MACE-MPA-0 (machine-learned potential) run on AgCu2PS4 (space group Pmn21, no. 31) finished: volume = 19 Å³/atom
r²SCAN run on bismuth orthovanadate (BiVO4) (space group I41/a, no. 88), keeping the YVO4 lattice finished: lowest optical phonon at the zone centre (negative if imaginary) = 94.09 cm⁻¹
PET-OMAD-S (machine-learned potential) run on NiCu2 (space group I4/mmm, no. 139), -0.8% axial strain in the [110] direction (remark: without LO-TO splitting) finished: highest zone-center phonon frequency = 254 cm-1
PBEsol run on Rh4Pt (space group I4/m, no. 87) finished: lowest optical phonon at the zone centre (negative if imaginary) = 157.2 cm⁻¹
HSEsol run on TCNE (C6N4) (space group P21/c, no. 14) finished: calculated band gap = 3.0 eV
rVV10 run on sodium tin bromide (NaSnBr3) (space group Cmc21, no. 36), +1.5% biaxial strain parallel to (010), zero out-of-plane strain (remark: without LO-TO splitting) finished: highest zone-center phonon frequency = 175 cm-1
MACE-MPA-0 (machine-learned potential) run on La2CaAl (space group P4mm) finished: bulk modulus = 29 GPa
PBEsol run on zinc(II) oxide (ZnO) (space group R3m, no. 160), uniaxial ε_[0001] = +4.5%, ε_⊥ = 0 (remark: without LO-TO splitting) finished: highest zone-center phonon frequency = 509 cm-1; vs experimental value: ZnO (P63mc): highest zone-centre phonon 552 cm⁻¹ (the silent B1 mode, at 10 K, by inelastic neutron scattering, on a single crystal)